Calculated properties

[MACE-MPA-0 (machine-learned potential)] MnAgAl2 (No. 123): volume = 15 Å³/atom
[LAK] ScAl3N4 (No. 215): volume = 12 Å³/atom
[rVV10] rock-salt InN (Fm-3m): volume = 13 Å³/atom; vs measured: InN (P63mc): volume 15.39 Å³/atom (diffraction)
[GGA-PBE] Ce4AuPdCu2 (No. 47): volume = 22 Å³/atom
[PET-OMat-S (machine-learned potential)] Cd4Hg2SSe5 (P3m1), +0.5% uniaxial strain along [0001]: volume = 30 Å³/atom
[PET-MAD-S 1.6 (machine-learned potential)] MgZn2O3 (No. 36), -3% biaxial strain parallel to (001): volume = 11 Å³/atom
[LAK] CdHgTe2 (P4/mmm): volume = 31 Å³/atom
[GGA-PBEsol] Ba2TiRuO6 (P4/mmm), -0.5% biaxial strain in the (001) plane: volume = 12 Å³/atom
[GGA-PBEsol] InGaSe2 (No. 123): volume = 22 Å³/atom
[GGA-PBE] AuHgSn8 (No. 21), +1.6% [100] uniaxial strain: volume = 27 Å³/atom
[GGA-PBEsol] Sr3Zr3In2C2 (No. 115): volume = 23 Å³/atom
[MACE-MPA-0 (machine-learned potential)] Fe5CoPtNi (No. 123), -0.8% [010] uniaxial strain: volume = 12 Å³/atom
[PET-MAD-S 1.6+D3(BJ) (machine-learned potential)] Sb2Te3 (No. 166): volume = 33 Å³/atom; vs measured: volume 31.24 Å³/atom (diffraction)
[GGA-PBEsol] V4MoCAs4 (No. 156): volume = 14 Å³/atom
[r²SCAN] RbAlF4 (Pmmn): volume = 14 Å³/atom; vs measured: volume 13.51 Å³/atom (diffraction)
[r²SCAN] tetragonal PbTiO3 (P4mm), -3.6% biaxial strain in the (110) plane: volume = 13 Å³/atom; vs measured: unstrained PbTiO3 (P4mm): volume 12.67 Å³/atom (158 K, diffraction)
[GGA-PBEsol] MgCdZn2O4 (No. 156), P3m1 ordered phase, 30% dissimilar pairs: volume = 13 Å³/atom
[PET-MAD-S 1.6 (machine-learned potential)] MgSnSiO5 (No. 38), +2.4% [001] uniaxial strain: volume = 11 Å³/atom
[MACE-MPA-0 (machine-learned potential)] Cd3Zn3S5Se (No. 156): volume = 24 Å³/atom
[rev-vdW-DF2] Al2NP (No. 187): volume = 20 Å³/atom
[revPBE] ThCr2Si2-type LaPd2As2: volume = 21 Å³/atom
[LDA] BiSb3Se2Te4 (No. 160), -1.5% biaxial strain parallel to (0001): volume = 30 Å³/atom
[PBE+D3(BJ)] WMoS4 (No. 187), -1.2% biaxial strain parallel to (0001): volume = 17 Å³/atom
[GGA-PBEsol] CdZnSSe (No. 156): volume = 24 Å³/atom